Simulation summary

- monoclinic Fe$_{3}$Co$_{8}$Pd (P2/m, No. 10), +2% biaxial strain parallel to (010): PET-OMat-S (machine-learned potential) volume per atom 11.6 Å^3/atom
- hexagonal AgSn (P6$_{3}$/mmc, No. 194): PBEsol volume per atom 22.5 Å^3/atom
- monoclinic HfSi$_{3}$O$_{8}$ (C2/m, No. 12): CHGNet 0.3.0 (machine-learned potential) volume per atom 9.1 Å^3/atom
- monoclinic Sn$_{2}$Ge$_{3}$SiN$_{8}$ (Pm, No. 6), +2% biaxial strain parallel to (001): PBE volume per atom 14.0 Å^3/atom
- tetragonal HfZrC$_{2}$ (P4/mmm, No. 123): PET-OMAD-S (machine-learned potential) volume per atom 12.5 Å^3/atom
- trigonal SnSi$_{5}$ (P3m1, No. 156): PBEsol volume per atom 22.2 Å^3/atom
- tetragonal WVO$_{4}$ (I$\bar{4}$m2, No. 119), Imm2 starting structure: PBE volume per atom 12.2 Å^3/atom
- tetragonal GeSi$_{4}$C$_{5}$ (I$\bar{4}$, No. 82), -2% uniaxial strain parallel to [110]: PBEsol volume per atom 10.6 Å^3/atom
- Li16TaNbP8O (R3), +0.5% biaxial strain in the (0001) plane: PET-OMat-S (machine-learned potential) volume per atom 16.2 Å^3/atom
- In4P2AsSb (R3m): LDA volume per atom 27.7 Å^3/atom
- monoclinic PtPdNi$_{2}$ (Cm, No. 8), ISPIN = 1: PBEsol volume per atom 12.6 Å^3/atom
- trigonal InBSb$_{2}$ (P3m1, No. 156): revPBE volume per atom 27.7 Å^3/atom
- orthorhombic BiSbSeTe$_{2}$ (Imm2, No. 44): PBEsol volume per atom 29.7 Å^3/atom
- alpha-Si$_{3}$N$_{4}$, +1.5% biaxial strain parallel to (11$\bar{2}$0): PET-OMat-S (machine-learned potential) volume per atom 10.9 Å^3/atom [experimental value: unstrained Si3N4 (P31c): volume = 10.49 Å³/atom (diffraction)]
- orthorhombic NbMnB$_{4}$ (Pmmm, No. 47), +3% uniaxial strain parallel to [010]: PBEsol volume per atom 8.5 Å^3/atom
- cubic CaTiO$_{3}$ (Pm$\bar{3}$m, No. 221): LAK volume per atom 11.7 Å^3/atom [experimental value: CaTiO3 (Pnma): volume = 11.18 Å³/atom (diffraction)]
- monoclinic TaNbN$_{2}$ (P2/m, No. 10): LAK volume per atom 11.3 Å^3/atom
- Hg2SSe (P-4m2): PBEsol volume per atom 27.2 Å^3/atom
- LiMnAu2 (Fm-3m), at 2 GPa: RPBE volume per atom 16.2 Å^3/atom
- vacancy-ordered double perovskite Cs2SnCl6 (Fm-3m): PET-OMat-S (machine-learned potential) volume per atom 34.6 Å^3/atom [experimental value: volume = 30.97 Å³/atom (diffraction)]
- monoclinic Cu$_{4}$In$_{3}$ScO$_{8}$ (C2/m, No. 12): MACE-MPA-0+D3(BJ) (machine-learned potential) volume per atom 13.7 Å^3/atom
- monoclinic B$_{4}$As$_{3}$Sb (Cm, No. 8), -3% biaxial strain parallel to (001): LDA volume per atom 13.7 Å^3/atom
- thenardite (Na$_{2}$SO$_{4}$): PET-MAD-S 1.6 (machine-learned potential) volume per atom 12.4 Å^3/atom [experimental value: volume = 12.67 Å³/atom (diffraction)]
- fergusonite LuTaO$_{4}$ (C2/c, No. 15): PBE (remark: doubtful) volume per atom 12.2 Å^3/atom [experimental value: LuTaO4 (P2/c): volume = 11.92 Å³/atom (diffraction)]